Calculated properties

GLLB-SC gives wurtzite ZnTe in P63mc a calculated VBM–CBM gap of 1.79 eV. When ZnTe (P63mc) is measured, the band gap is 2.3 eV (nanostructure, micro-photoluminescence of single nanowires at room temperature).
PBEsol gives TiPtSi2 in Pmn2_1, orthorhombic a heat of formation of -0.67 eV/atom.
PBE gives CuCo2Ge2 in Pmma, orthorhombic an atomic volume of 13.0 Å3/atom.
MACE-MPA-0 (machine-learned potential) gives InAl2N2Sb in Imm2, orthorhombic a heat of formation of -0.58 eV/atom.
PBE predicts that ordered Pt3Sb0.5As0.5 in I4mm, tetragonal (SL with (m, n) = (1, 1)) has a density of states within about 0.4 eV of the Fermi energy of 0.471 states/eV per atom.
PBEsol gives BaCaZr2O6 in Amm2, orthorhombic an atomic volume of 14.3 Å3/atom.
AM05 gives YScIn in P3m1, trigonal (SL with (m, n) = (4, 4)) (remark: doubtful) a density of states within about 0.4 eV of the Fermi energy of 1.123 states/eV per atom.
r²SCAN+D3(BJ) gives a freestanding sheet of SnSSe (bilayer, one layer rotated by 180°, S directly above Se) an interlayer binding energy of the bilayer of 0.165 J/m².
SevenNet-0 (machine-learned potential) predicts that BaSrO4 in Pmmn (2 + 2 superlattice) has an atomic volume of 15.9 Å3/atom.
PBE gives Ba2TiRuO6 in P4/mmm a crystal density of 6.576 g cm⁻³, a mean distance to the closest neighbouring atom of 2.174 Å, an a-axis lattice constant of 4.024 Å, a c of 8.103 Å and a mean Ba–neighbor distance (12 nearest neighbors) of 2.852 Å.
PET-OMAD-S (machine-learned potential) gives Ba2Bi in I4/mmm a heat of formation of -0.79 eV/atom.
PBE+D3(BJ) predicts that a freestanding sheet of Sb2SeTe2 (remark: doubtful) has a valence band maximum below the vacuum level of 5.41 eV.
PBEsol gives AlGaN2 in P3m1 (1 + 1 superlattice) a crystal density of 4.731 g cm⁻³, a mean distance to the closest neighbouring atom of 1.910 Å, an a-axis lattice constant of 3.148 Å, a c of 5.100 Å, a mean Ga–neighbor distance (4 nearest neighbors) of 1.942 Å and a mean Al–neighbor distance (4 nearest neighbors) of 1.905 Å.
PBE gives ordered Sn0.5Si0.5O2 in Pmn2_1, orthorhombic a CBM effective mass of 0.30 m0.
PBEsol predicts that Cd4S2TeSe in P-4m2, tetragonal (SL with (m, n) = (1, 1)) has a bulk modulus B0 of 53 GPa.
PET-MAD-S 1.6 (machine-learned potential) predicts that Mo6AlIr in P-4m2 (2 + 2 superlattice) has an atomic volume of 15.2 Å3/atom.
GFN1-xTB (tight binding) predicts that CuAu-ordered In0.5Ga0.5P has an atomic volume of 24.1 Å3/atom.
PBE gives ScVSiGe in P21 (2 + 2 superlattice) a mean Ge–neighbor distance (9 nearest neighbors) of 2.680 Å and a mean Si–neighbor distance (9 nearest neighbors) of 2.630 Å.
r²SCAN+D3(BJ) predicts that a sheet of MoSTe (two layers, parallel, Te over S) has an interlayer binding energy of the bilayer of 0.297 J/m².
PBE+D3(BJ) predicts that a freestanding sheet of BiSbSTe2 (2L, parallel orientation, Te eclipsing Te) has an interlayer binding energy of the bilayer of 0.245 J/m².
PBE predicts that VGeSi in F222, orthorhombic has a crystal density of 6.078 g cm⁻³, a mean distance to the closest neighbouring atom of 2.523 Å, an a-axis lattice constant of 4.686 Å, a b lattice parameter of 8.282 Å, a c of 8.541 Å and a mean V–neighbor distance (10 nearest neighbors) of 2.656 Å.
Stillinger-Weber (force field) predicts that Cd3ZnTe2Se2 in Pm has a shear modulus (VRH average) of 25.82 GPa, a Hill Young's modulus EH of 66.53 GPa and a largest normal-mode wavenumber at the simulation cell's Brillouin-zone center of 292.2 1/cm.
PBEsol gives LiAg in P-3m1, trigonal (SL with (m, n) = (3, 3)) a calculated VBM–CBM gap of 0.00 eV.
PET-OMat-S (machine-learned potential) predicts that a sheet of FeI2 (remark: doubtful: it includes the strain energy of another functional's geometry) has a heat of formation of -0.22 eV/atom.